Computed values

formula; symmetry; system; method; remark; average volume per atom [A^3/atom]; expt.
delafossite CuRhO2; R-3m; -; r2SCAN; -; 11.8; volume = 11.71 Å³/atom (diffraction)
tetragonal In2GaPAs2; P-4m2; +2% biaxial strain in the (001) plane; PET-MAD-S 1.6+D3(BJ) (machine-learned potential); -; 25.6; -
orthorhombic HfNb; Cmmm; -; PBE; -; 19.9; -
trigonal In2Ga6Se5S3; P3m1; +0.8% uniaxial strain along [11-20]; SevenNet-0+D3(BJ) (machine-learned potential); -; 24.9; -
MgRuP2; R3m; -; r2SCAN; -; 20.5; -
Ta3AlC2; P63/mmc; -2.25% uniaxial strain along [0001]; SevenNet-l3i5 (machine-learned potential); -; 13.3; unstrained Ta3AlC2 (P63/mmc): volume = 13.18 Å³/atom (293 K, diffraction)
orthorhombic MgSnO2; Imma; -; SevenNet-0+D3(BJ) (machine-learned potential); -; 16.5; -
tetragonal In2ClBr; P4/mmm; -; LDA; -; 26.5; -
rhombohedral Mg2CdZn2O5; R3m; -3% uniaxial strain along [0001]; PBEsol; -; 12.5; -
orthorhombic Pb3S2Se; Immm; -1.5% uniaxial strain along [100]; PBEsol; -; 26.5; -
orthorhombic germanium dihydride; P2_12_12_1; -; rev-vdW-DF2; -; 12.8; -
Re3C; Cmcm; -; SevenNet-l3i5 (machine-learned potential); -; 12.7; -
tetragonal Ti5NiAs2; I4/mcm; -; PBE; -; 15.4; -
Fe3Co2Pd; Cmmm; -; EAM (force field); doubtful: it relaxed to a cell whose proportions differ from the given one's by over 8%; 11.9; -
Ni4Al2BiSb; Pm; +0.5% uniaxial strain along [001]; LDA; -; 14.5; -
ferroelectric lithium metaniobate; R3c; +2.4% biaxial strain in the (11-20) plane; PET-MAD-S 1.6 (machine-learned potential); -; 10.9; unstrained LiNbO3 (R3c): volume = 10.55 Å³/atom (diffraction)
C15 NbCr2; Fd-3m; -; PBEsol; -; 13.5; volume = 14.13 Å³/atom (diffraction)
manganese(II) aluminate spinel; Fd-3m; -; PBEsol; -; 9.8; -
MgCdZn2O4; Imm2; -; MACE-MPA-0 (machine-learned potential); doubtful: it relaxed to a cell whose proportions differ from the given one's by over 8%; 11.5; -
orthorhombic CuCdPI; Pmm2; at 1 GPa; r2SCAN; -; 25.8; -
rhombohedral Pt2Ni5; R-3m; spins ferromagnetic; PBEsol; -; 12.0; -
tetragonal SrLaCuO4; I4mm; -3% biaxial strain in the (001) plane; PBEsol; -; 12.6; -
orthorhombic Mo3VS8; Imm2; +0.5% uniaxial strain along [001]; PBE+D3(BJ); -; 17.0; -
tetragonal Hf5SiN8; I-4; -; PBE; -; 13.1; -
tetragonal TiNbS4; I4_1/a; -; PET-OMat-S (machine-learned potential); -; 19.1; -
Ga2AlAs3; Cm; -; GFN1-xTB (tight binding); -; 23.2; -
hexagonal Sc2Zn2CP2; P-6m2; -3.6% biaxial strain in the (0001) plane; PET-MAD-S 1.6 (machine-learned potential); -; 15.9; -
orthorhombic PtSn4; Ccce; -; PET-OMat-S (machine-learned potential); -; 24.8; volume = 23.39 Å³/atom (diffraction)
alpha-cristobalite silicon(IV) oxide; -; -1% uniaxial strain along [001]; MACE-MPA-0+D3(BJ) (machine-learned potential); -; 13.8; unstrained SiO2 (P41212): volume = 14.11 Å³/atom (10 K, diffraction)
orthorhombic La2NCl3; Ibam; +1% biaxial strain in the (001) plane; PET-MAD-S 1.6 (machine-learned potential); -; 24.9; -
tausonite (strontium titanium trioxide); -; -1.6% biaxial strain in the (001) plane; PET-OMAD-S (machine-learned potential); -; 11.5; unstrained SrTiO3 (Pm-3m): volume = 11.91 Å³/atom (diffraction)
cubic NaLaFeTaO6; F-43m; -; PET-OMat-S (machine-learned potential); -; 12.0; -